Simulation summary

In experiments on K2NiSe2O6 (R-3m), a = 5.487, c = 18.472 Å. Calculations on K2NiSe2O6 (space group R-3m) with PBE+U yield a lattice constant a of 5.574 Å and a lattice constant c of 18.81 Å.
With PBEsol, we obtain for Ti6IrAu (space group Pm-3) a lattice constant a of 4.998 Å, a density of 8.994 g/cm³, a mean distance to the nearest neighbour of 2.544 Å, a shortest distance from Ti to its first shell of neighbours of 2.460 Å and a longest distance from Ti to its first shell of neighbours of 3.061 Å.
Calculations on ordered Sn0.5Ge0.5 (space group P2) with PBEsol yield a lattice constant a of 3.050 Å, a lattice constant b of 23.18 Å, a lattice constant c of 4.115 Å, a density of 7.038 g/cm³, a mean distance to the nearest neighbour of 2.784 Å and a β of the conventional cell of 111.4 °.
Calculations on Y2Sc3N5 (space group C2/m) (+1.5% uniaxial strain along [100]) with PBEsol yield a lattice constant a of 11.01 Å, a lattice constant b of 3.270 Å, a lattice constant c of 8.056 Å, a density of 5.061 g/cm³, a mean distance to the nearest neighbour of 2.246 Å and a shortest distance from Y to its first shell of neighbours of 2.331 Å.
With PBEsol, we obtain for NbCoCu (space group Imma) (+0.8% biaxial strain in the (001) plane) a lattice constant a of 4.716 Å, a lattice constant b of 4.881 Å, a lattice constant c of 6.699 Å, a density of 9.277 g/cm³, a mean distance to the nearest neighbour of 2.505 Å and a shortest distance from Cu to its first shell of neighbours of 2.358 Å.
Calculations on YBiCr2O6 (space group R3) (+2.4% biaxial strain in the (0001) plane) with PBE yield a lattice constant a of 5.659 Å, a lattice constant c of 13.90 Å, a density of 6.432 g/cm³, a mean distance to the nearest neighbour of 2.094 Å, a shortest distance from Cr to its first shell of neighbours of 2.025 Å and a longest distance from Cr to its first shell of neighbours of 2.129 Å.
With PBE+D3(BJ), we obtain for ordered Mg0.5Hg0.5I2 (space group P-4m2) a lattice constant a of 4.355 Å, a lattice constant c of 12.61 Å, a density of 5.087 g/cm³, a mean distance to the nearest neighbour of 2.789 Å, a shortest distance from I to its first shell of neighbours of 2.745 Å and a longest distance from I to its first shell of neighbours of 2.833 Å.
Calculations on MgSe2O5 (space group C2/c) (-1.2% uniaxial strain along [001]) with PBEsol yield a lattice constant a of 7.932 Å, a lattice constant b of 10.67 Å, a lattice constant c of 5.507 Å, a density of 4.144 g/cm³, a mean distance to the nearest neighbour of 1.758 Å and a shortest distance from Mg to its first shell of neighbours of 2.075 Å.
With PBE, we obtain for MoMn3O8 (space group P2/m) (+2% biaxial strain in the (001) plane) a lattice constant a of 4.639 Å, a lattice constant b of 2.927 Å, a lattice constant c of 8.910 Å, a density of 5.336 g/cm³, a mean distance to the nearest neighbour of 1.920 Å and a shortest distance from Mn to its first shell of neighbours of 1.891 Å.
Experiment gives Te (P3121) a = 4.457, c = 5.927 Å (A8 (Se type), hexagonal, 298 K) and a density of 6.24 g/cm³ (hexagonal (trigonal symmetry), 298 K). With PBE+D3(BJ), we obtain for trigonal Te (space group P3121) a lattice constant a of 4.298 Å, a lattice constant c of 5.958 Å and a density of 6.670 g/cm³.
Calculations on Nb6WC2N5 (space group P3m1) (+1% biaxial strain in the (0001) plane) with PBEsol yield a lattice constant a of 2.976 Å, a lattice constant c of 19.88 Å, a density of 9.099 g/cm³, a mean distance to the nearest neighbour of 2.206 Å, a shortest distance from Nb to its first shell of neighbours of 2.199 Å and a longest distance from Nb to its first shell of neighbours of 2.307 Å.
As measured, Na2IrO3 (C2/m) has a = 5.427, b = 9.395, c = 5.614 Å (monoclinic honeycomb, single crystal, x-ray diffraction, on the paper's own axes). With PBE, we obtain for Na2IrO3 (space group C2/m) a lattice constant a of 5.540 Å, a lattice constant b of 9.571 Å, a lattice constant c of 5.643 Å, a density of 6.742 g/cm³, a mean distance to the nearest neighbour of 2.142 Å and a β of the conventional cell of 109.5 °.
Calculations on ordered Sc0.6In0.4N (space group I4/mmm) (+3% biaxial strain in the (001) plane) with PBEsol yield a lattice constant a of 3.299 Å, a lattice constant c of 22.37 Å, a density of 5.928 g/cm³, a mean distance to the nearest neighbour of 2.213 Å, a shortest distance from N to its first shell of neighbours of 2.157 Å and a longest distance from N to its first shell of neighbours of 2.333 Å.
Calculations on AlBN2 (space group Amm2) (at 2 GPa) with rev-vdW-DF2 yield a lattice constant a of 5.357 Å, a lattice constant b of 2.782 Å, a lattice constant c of 15.09 Å, a density of 2.917 g/cm³, a mean distance to the nearest neighbour of 1.573 Å and a shortest distance from N to its first shell of neighbours of 1.427 Å.
In experiments on unstrained TiAl (P4/mmm), the density is 3.91 g/cm³. Calculations on TiAl (space group P-6m2) (+3% biaxial strain in the (0001) plane) with PBE yield a lattice constant a of 2.966 Å, a lattice constant c of 4.555 Å, a density of 3.582 g/cm³, a mean distance to the nearest neighbour of 2.849 Å, a shortest distance from Al to its first shell of neighbours of 2.849 Å and a longest distance from Al to its first shell of neighbours of 2.966 Å.
Measurements on ZnTiO3 (R-3) find a density of 5.16 g/cm³. With PBE, we obtain for ZnTiO3 (space group Pna2_1) a lattice constant a of 5.347 Å, a lattice constant b of 5.088 Å, a lattice constant c of 7.673 Å, a density of 5.131 g/cm³ and a mean distance to the nearest neighbour of 1.895 Å.